Calculated properties

| Formula | Symmetry | Case | Method | Remark | Highest phonon wavenumber at q = 0 (without LO–TO splitting) [cm-1] | lab value |
|---|---|---|---|---|---|---|
| cubic titanium orthosilicate (TiSiO4) | F-43m | - | PBE | without LO-TO splitting | 1050 | - |
| ZnTe | F-43m | +1.2% biaxial strain in the (001) plane | revPBE+D3(BJ) | without LO-TO splitting | 188 | unstrained ZnTe (zinc blende, F-43m): highest zone-centre phonon = 177 cm⁻¹ (single crystal, 300 K, off-resonance Raman) |
| rhombohedral Cs3RbLi2In2I12 | R3m | - | PET-MAD-S 1.6 (machine-learned potential) | without LO-TO splitting | 248 | - |
| cubic ZnCo | Pm-3m | - | PBEsol | without LO-TO splitting | 272 | - |
| cubic BaSrHfRuO6 | F-43m | - | MACE-MPA-0 (machine-learned potential) | without LO-TO splitting | 755 | - |
| GaBAsP | R3m | +0.75% uniaxial strain along [1-100] | LDA | without LO-TO splitting | 726 | - |
| ZnSnN2 | R-3m | - | PBE+D3(BJ) | without LO-TO splitting | 540 | - |
| hexagonal AlBNP | P-6m2 | - | r2SCAN+D3(BJ) | without LO-TO splitting | 1036 | - |
| orthorhombic AgAu2 | Immm | (001) in-plane biaxial strain of -4.5% | EAM (force field) | without LO-TO splitting | 144 | - |
| TlAlPAs | R3m | - | PET-OMAD-S (machine-learned potential) | without LO-TO splitting | 403 | - |
| PbSi2N4 | P21/m | - | GFN1-xTB (tight binding) | without LO-TO splitting | 930 | - |
| tetragonal SnSiC2 | P-4m2 | (100) in-plane biaxial strain of -0.5% | PBEsol | without LO-TO splitting | 712 | - |